First-principles data

## ZrV₃S₅Te₃ (space group P3m1)
LDA results
remark: doubtful: it includes the strain energy of another functional's geometry
energy of formation: -0.84 eV/atom

## Au₄PtBa (space group Cmmm)
r²SCAN results
theoretical band gap: 0.00 eV

## CaGa4 (space group I4/mmm)
r²SCAN results
resistivity times mean free path, ρλ (along c): 54.48 10⁻¹⁶ Ω m²

## In₃Zn₃La₃EuCa₂ (space group Imm2)
r²SCAN results
density of states within about 0.4 eV of the Fermi level: 0.886 states/eV per atom
spin polarisation near the Fermi level: 41.27 %
largest spin moment on one atom: 6.971 μB
energy of mixing from CaLaZnIn and EuLaZnIn in the F-43m structure: 1.917 meV/atom

## Cu₃SrO₄ (space group Cmmm)
GGA-PBEsol results
density of states within about 0.4 eV of the Fermi level: 0.335 states/eV per atom
spin polarisation near the Fermi level: 4.60 %
largest spin moment on one atom: 0.171 μB

## Au₃Ta₂ (space group P4/nmm)
HSE results
theoretical band gap: 0.00 eV

## Ga7NAs6 (space group R3m)
PBE0-1/3 results
theoretical smallest direct gap: 0.603 eV

## VNb₂Zr₂N₅ (space group P3m1), on the lattice of Ta2Nb2VN5
HSE results
density of states within about 0.2 eV of the Fermi level: 0.262 states/eV per atom

## full-Heusler Ru₂VSi, at 2.5 GPa
GGA-PBEsol results
remark: not the ground state
theoretical band gap: 0.00 eV

## YClBr₂ (space group C2/m), +0.75% biaxial strain in the (001) plane
LDA results
volume: 31.7 Å³/atom

## LaAuOS (space group Cmme)
MS0 results
volume: 19.3 Å³/atom

## Zn₃Hg₂S₃Se₂ (space group R3m)
PET-OMat-S (machine-learned potential) results
remark: without LO-TO splitting
top optical phonon: 316 cm-1

## Al₄PAs₃ (space group P4̄m2)
r²SCAN results
energy of formation: -0.66 eV/atom

## LaGe₂TaO₈ (space group I4̄m2)
HSE results
theoretical smallest direct gap: 4.926 eV

## Ag₂LiGe (space group Fm3̄m)
GGA-PBEsol results
remark: without LO-TO splitting
top optical phonon: 327 cm-1

## Zn₂Cu₄Y (space group I4/mmm), +0.75% biaxial strain in the (001) plane
GGA-PBEsol results
lowest optical phonon at the zone centre (negative if imaginary): 100.0 cm⁻¹

## In₂NiLaSi (space group Imm2)
GGA-PBEsol results
density of states within about 0.2 eV of the Fermi level: 0.283 states/eV per atom

## Nb₅Hf (space group Cmmm), at 7.5 GPa
r²SCAN results
density of states within about 0.2 eV of the Fermi level: 1.322 states/eV per atom

## GaZn₂MgCa (space group I4̄m2)
PET-MAD-S 1.6 (machine-learned potential) results
remark: without LO-TO splitting
top optical phonon: 249 cm-1

## Ba₂HFI₂ (space group P4̄m2), +1.6% uniaxial strain along [110]
r²SCAN results
static permittivity: 9.5

## Al₆CuRu (space group Cmmm)
PET-OMAD-S (machine-learned potential) results
remark: without LO-TO splitting
top optical phonon: 374 cm-1

## InFe (space group Pm3̄m)
HSE results
remark: without LO-TO splitting
top optical phonon: 169 cm-1

## PtTiS₂Se₂ (space group P3m1), -3% uniaxial strain along [1-100]
HSE06+D3(BJ) results
energy relative to the unstrained cell: 7.649 meV/atom
uniaxial stress, positive in tension: -4.234 GPa

## Rh₃Ca₂As (space group R3̄m), +1% biaxial strain in the (0001) plane, other dimensions held
PET-OMAD-S (machine-learned potential) results
energy relative to the unstrained cell: 2.945 meV/atom
mean in-plane stress, positive in tension: 2.668 GPa

## AlPt₂Mo (space group P4/mmm)
r²SCAN results
remark: without LO-TO splitting
top optical phonon: 334 cm-1

## MgHg6Te7 (space group R3m), +1.6% uniaxial strain along [0001]
HSE results
theoretical smallest direct gap: 0.150 eV

## Ga₂S₂BrI (space group Pmm2)
HSE06+D3(BJ) results
energy of formation: -0.84 eV/atom

## B1 indium nitride, +1.5% uniaxial strain along [110]
r2SCAN+SOC results
volume: 12.7 Å³/atom
measured: unstrained InN (P63mc): volume = 15.39 Å³/atom (diffraction)

## NiCaGe (space group P4/nmm)
OFR2 results
volume: 18.7 Å³/atom

## Zn₂Pt₂Ba (space group I4/mmm), at 3 GPa
r²SCAN results
remark: without LO-TO splitting
top optical phonon: 179 cm-1

## AsScSeTe2 (space group R-3m)
HSE results
theoretical band gap: 0.69 eV

## In₂C₃ (space group C2/m)
r2SCAN+SOC results
density of states within about 0.2 eV of the Fermi level: 0.088 states/eV per atom